alpha-NaFeO2-type SrHfN2 [R-3m] / revPBE0 / computed smallest direct gap 2.557 eV
GaAsS₄ [I4̄] / optB88-vdW / computed smallest direct gap 2.086 eV
In2GaAlAs3P [Cm], +1% biaxial strain in the (001) plane / DD-RSH-CAM / computed smallest direct gap 1.258 eV
In₃Al₂Sb₃As₂ [R3m], at 1.5 GPa / HISS (remark: doubtful) / computed smallest direct gap 0.477 eV
Au2Tl2I3Br5 [P1], +1.5% biaxial strain in the (001) plane / SCAN+rVV10 / computed smallest direct gap 0.914 eV
tetragonal PbTiO3 [P4mm], +2% uniaxial strain along [100] / GLLB-SC / computed smallest direct gap 3.982 eV
CaTlO6Br [P312], on the lattice of CaTlO6I / DFT-PBEsol / computed smallest direct gap 0.674 eV
Pb2SSe [R-3m] / r2SCANh / computed smallest direct gap 1.033 eV [measured: PbS0.5Se0.5 (alloy, Fm-3m): band gap = 0.33 eV (300 K)]
BiAuOSe [Cmme], on the lattice of YAuOSe / DFT-HSE06 / computed smallest direct gap 0.777 eV
Li2SiS3 [Cc] / DD-r2SCANH+SOC / computed smallest direct gap 5.250 eV
TiBr₂ [R3m] / HSE06+D3 / computed smallest direct gap 1.259 eV
BaCaMgTe3 [Cmcm], +1.5% biaxial strain in the (100) plane / DFT-HSE06 / computed smallest direct gap 2.432 eV
Ba₂La₂O₅ [C2/m], on the lattice of Ba2Y2O5 / DD-r2SCANH / computed smallest direct gap 4.853 eV
cubic Hf3N4 [I-43d] / GW (G0W0@r2SCAN) / computed smallest direct gap 1.625 eV [measured: band gap = 1.8 eV (cubic (c-Hf3N4))]
AlPS4 [I-4] / DFT-HSE06 / computed smallest direct gap 3.835 eV
KInO₂ [R3̄m] / QSGW / computed smallest direct gap 5.231 eV
BeCd2ZnS4 [R3m], +1.2% uniaxial strain along [11-20] / DFT-HSE06 / computed smallest direct gap 2.591 eV
2H-AlP, at 0.5 GPa / DFT-PBEsol / computed smallest direct gap 2.332 eV [measured: AlP (F-43m) at ambient pressure: smallest direct gap = 3.62 eV]
RbNbS₂ [P6̄m2], on the lattice of KNbS2 / GW (G0W0@HSE06) / computed smallest direct gap 1.733 eV
ordered GaP₀.₇₅As₀.₂₅ [Amm2] / PBE0 / computed smallest direct gap 2.827 eV
Mg₃Hf₂TiIr₃Ga₃ [Imm2], +1.2% biaxial strain in the (001) plane / DFT-HSE06 / computed smallest direct gap 1.670 eV
rock-salt CdSe, +1% biaxial strain in the (001) plane / HSE12 (remark: doubtful) / computed smallest direct gap 1.998 eV [measured: unstrained CdSe (P63mc): band gap = 1.74 eV (300 K)]
tetragonal CsN₃ / vdW-DF-cx / computed smallest direct gap 4.053 eV
ordered Mg₀.₅Zn₀.₅O [Pmc2₁] / MS0 / computed smallest direct gap 2.508 eV [measured: Mg0.5Zn0.5O (alloy, P63mc): band gap = 4.5 eV (film)]
Te₂Se [R3m], at 1 GPa / MN15 / computed smallest direct gap 1.835 eV
RbZnSb [P6₃/mmc] / M06-SX / computed smallest direct gap 1.082 eV
LiCdPTe₄ [I4̄], -0.8% uniaxial strain along [110] / DFT-HSE06 / computed smallest direct gap 1.898 eV / strain energy per atom 0.105 meV per atom / uniaxial stress σ (positive in tension) -0.128 GPa
ordered Hg₀.₈Zn₀.₂S [I4̄m2] / DFT-r2SCAN / computed smallest direct gap 0.163 eV
Lu₄N₂O₃ [C2/m] / DSH+SOC / computed smallest direct gap 4.060 eV
GaAlB2N4 [Amm2], -2.25% biaxial strain in the (001) plane, other dimensions held / DD-r2SCANH / computed smallest direct gap 5.308 eV
MgTlO₆Br [P312] / DFT-HSE06 (remark: doubtful) / computed smallest direct gap 1.487 eV
ordered Cd₀.₄Zn₀.₆S [R3m] / r2SCANh / computed smallest direct gap 2.465 eV